Calculated properties

1. GeO₄Ti, (100) thin film, thickness ≈ 9 Å, indices referred to the ordered cell, Nb substituted for the outermost Ti: HSE12s+SOC calculated band-gap energy 0.0 eV
2. Al₂Au₂Y (space group I4/mmm, tetragonal): GGA-PBEsol calculated band-gap energy 0.0 eV
3. N₂SbU₂ (space group P3̄m1, trigonal), (112̄0) facet, t_film = 5.7 Å: GGA-PBEsol calculated band-gap energy 0.0 eV
4. CGa₂Mn₂Sc₂ (space group C2/m, monoclinic): HSE calculated band-gap energy 0.0 eV
5. Cr₂Nb₂Ti₂V (space group C2/m, monoclinic): HSE calculated band-gap energy 0.0 eV
6. CaHgI2 (space group R-3m), (11-20) surface, 19.7 Å film: HSEsol calculated band-gap energy 3.9 eV
7. Pb2CdSe3 (space group P-3m1): r²SCAN calculated band-gap energy 0.7 eV
8. Y4CSn2 (space group I4/mmm): HSE calculated band-gap energy 0.0 eV
9. FPRuSr (space group P4/nmm, tetragonal), (101) facet, t_film = 14.5 Å: GGA-PBEsol calculated band-gap energy 0.0 eV
10. YBiO3 (space group R-3), (0001) surface, 4.9 Å film: HSE calculated band-gap energy 2.7 eV; vs experiment: YBiO3 (defective fluorite-type cubic, Fm-3m): smallest direct gap 3.6 eV (film, spectroscopic ellipsometry and optical transmission)
11. ordered ZrIn₀.₅Al₀.₅ (space group P4/mmm, tetragonal), (110) facet, t_film = 8.6 Å: HISS calculated band-gap energy 0.0 eV
12. Al₃Ga₂IrSc₃, (101̄0) thin film, ~12 Å thick, indexed on the ordered crystal's axes: GGA-PBEsol calculated band-gap energy 0.0 eV
13. AuNi₃Sn₃ (space group Cm, monoclinic), (010) facet, t_film = 6.0 Å: GGA-PBEsol calculated band-gap energy 0.0 eV
14. ordered Sr₀.₂₅Ca₀.₇₅Au₂Al (space group Imm2, orthorhombic): DFT-LDA calculated band-gap energy 0.0 eV
15. Y2Sb, (001) film, about 8 Å thick: HSE12s calculated band-gap energy 0.0 eV
16. BaCoNiP₂ (space group I4̄m2, tetragonal): HSE calculated band-gap energy 0.0 eV